ordered Sc0.5Al0.5N [P4/mmm], under uniaxial strain of +3.6% in the [110] direction, other dimensions fixed; DFT-LDA; direction-averaged hole mass m_h (harmonic mean) 0.275 m₀; E_strain 15.22 meV per atom; uniaxial stress (+ tensile, − compressive) 13.02 GPa
B4PAsSb2 [I-42m]; MS2; direction-averaged hole mass m_h (harmonic mean) 0.259 m₀
RuMoWTa [F-43m]; DFT (PBEsol); K_0 288 GPa
Al2ScInN4 [P4mm]; DFT (PBEsol); K_0 207 GPa
beta-AlLi [Fd-3m], +2% strain applied along the [110] axis; DFT (PBEsol); average volume per atom 15.9 Å³ per atom
rocksalt CsCl; DFT-LDA; calculated band gap 4.72 eV; vs measured: CsCl (Pm-3m): band gap 8.3 eV
ordered Sr0.5Ca0.5S [P4/mmm]; DFT (PBEsol); polycrystalline transverse sound velocity 3.408 km s⁻¹; θ_D from the mean sound velocity 386.0 K
TaAl2 [P6/mmm]; PET-OMAD-S (machine-learned potential); second-order elastic constant C44 70.22 GPa; polycrystalline Poisson's ratio ν (Hill average) 0.319; polycrystalline longitudinal sound velocity 5.117 km s⁻¹; polycrystalline transverse sound velocity 2.636 km s⁻¹; θ_D from the mean sound velocity 349.1 K